Computed values

Calculations on Cu₂LaO₄ (#88) with HSE yield a formation energy from the elements of -1.64 eV atom⁻¹. With HSE, we obtain for Fe3Sn (P63/mmc) (-0.5% uniaxial strain along [1-100]) an average DOS within approximately ±0.2 eV of the Fermi level of 0.284 states/eV per atom, a spin polarization near EF of -17.12 % and a largest atomic spin magnetic moment of 2.956 μ_B. As measured, unstrained Fe3Sn (P63/mmc) has an ordered moment of 2.27 μB (single crystal, for Fe, 2 K, SQUID saturation magnetisation per Fe). Calculations on AlVF₅ (#71) with RPA@r2SCAN yield a formation energy from the elements of -3.39 eV atom⁻¹. With DFT-LDA, we obtain for GaHg₂AgS₄ (#121) a formation energy from the elements of -0.49 eV atom⁻¹. Calculations on RuCo2Ni (Cm) (+3% biaxial strain in the (010) plane) with GGA-PBEsol yield a magnetization M of 0.90 μ_B/atom. With r²SCAN, we obtain for a sheet of InTe a CBM depth below vacuum of 3.78 eV. Calculations on Pt₂Si₃ (#194) (+1% [112̄0] uniaxial strain) with PET-OMat-S (machine-learned potential) yield a V/N of 16.3 Å³ per atom. Calculations on Al₂CdO₄ (#11) (-2% (001) biaxial strain) with r²SCAN yield an energy relative to the unstrained structure of 11.06 meV per atom and an average of the two in-plane principal stresses (tension taken as positive) of -8.651 GPa. Calculations on LaRhH6 (R-3m) with optB86b-vdW yield a formation energy from the elements of -0.47 eV atom⁻¹. With r²SCAN, we obtain for Ni₃LuSi₂ (#191) an average DOS within approximately ±0.2 eV of the Fermi level of 0.610 states/eV per atom. Calculations on Ti3PtAu2 (P4/mmm) with PBEsol+DMFT yield a theoretical band-gap energy of 0.00 eV. With HSE, we obtain for In₃Y₂Ce (#123) a magnetization M of 0.15 μ_B/atom. With GGA-PBEsol, we obtain for SnRh₂Np₂ (#127) a polycrystalline shear wave velocity of 1.582 km s⁻¹ and an elastic Debye temperature θD of 196.6 K. With BEEF-vdW, we obtain for CoUSb (#216) (remark: doubtful) a lowest zone-center optical phonon frequency (negative if imaginary) of 136.2 1/cm. With r²SCAN, we obtain for AgLiB₂S₄ (#82) (strained +1.12% in shear between [110] and [001]) (remark: doubtful) a hole effective mass (harmonic mean over directions) of 1.072 m_0. With r2SCAN+rVV10, we obtain for Fe₂Sb₃ (#167) (+0.75% (0001) biaxial strain) a magnetization M of 0.88 μ_B/atom. Calculations on VZrN₂ (#156) (+2% (0001) biaxial strain) with DFT-LDA yield an average DOS within approximately ±0.4 eV of the Fermi level of 0.631 states/eV per atom. Calculations on SnPbTe₂ (#123) with DFT-LDA yield a V/N of 31.7 Å³ per atom. With PET-OMat-S (machine-learned potential), we obtain for Cu₆Ag₆RuCo₃ (#6) (+0.5% [100] uniaxial strain) a V/N of 14.2 Å³ per atom. With GGA-PBEsol, we obtain for SbFeO3 (R3c) (remark: not the ground state) an average DOS within approximately ±0.2 eV of the Fermi level of 0.567 states/eV per atom, a spin polarization near EF of -46.21 % and a largest atomic spin magnetic moment of 3.834 μ_B. With r²SCAN, we obtain for RuFeP4 (P2/m) (+1% biaxial strain in the (001) plane) (remark: doubtful) a hole effective mass (harmonic mean over directions) of 0.676 m_0. With MACE-MPA-0 (machine-learned potential), we obtain for Al₂ScGaN₄ (#119) a V/N of 9.7 Å³ per atom. With MACE-MPA-0 (machine-learned potential), we obtain for La2FeAlO6 (P4/mmm) a C44 of 107.5 GPa, a Poisson's ratio νH in the Hill approximation of 0.259, a speed of sound (longitudinal, polycrystalline) of 6.922 km s⁻¹, a polycrystalline shear wave velocity of 3.949 km s⁻¹ and an elastic Debye temperature θD of 575.8 K. Calculations on TiSiO4 (I-4m2) with MS0 yield a V/N of 10.1 Å³ per atom. Calculations on CoMn₂Si₃ (#65) (+1.5% [100] uniaxial strain) with r²SCAN yield a magnetization M of 0.00 μ_B/atom. With GGA-PBEsol, we obtain for Ga₅PtSc₃ (#189) an average DOS within approximately ±0.2 eV of the Fermi level of 0.255 states/eV per atom. Calculations on TaY₃S₇ (#63) with GGA-PBEsol yield a theoretical direct band gap of 0.765 eV. With r²SCAN, we obtain for Ag₅Mn (#65) a D_calc of 9.632 g cm⁻³, an average nearest-neighbour interatomic distance of 2.876 Å, a unit-cell parameter a of 4.088 Å, a lattice parameter b of 12.30 Å, a cell length c of 4.073 Å and an avg. NN distance at the Ag site (12 neighbors) of 2.892 Å. Calculations on TiMg₈Si₃O₁₆ (#6) with GGA-PBEsol yield a V/N of 10.6 Å³ per atom. Calculations on SbSeI (#186) with rev-vdW-DF2 yield a lowest zone-center optical phonon frequency (negative if imaginary) of 19.95 1/cm. Calculations on CsHoSe₂ (#166) with HSE yield a hole effective mass (harmonic mean over directions) of 0.429 m_0 and a largest atomic spin magnetic moment of 4.007 μ_B. Calculations on RuCrV₄ (#123) with MACE-MPA-0 (machine-learned potential) yield a C44 of 80.66 GPa, a Poisson's ratio νH in the Hill approximation of 0.321, a speed of sound (longitudinal, polycrystalline) of 6.920 km s⁻¹, a polycrystalline shear wave velocity of 3.552 km s⁻¹ and an elastic Debye temperature θD of 502.5 K.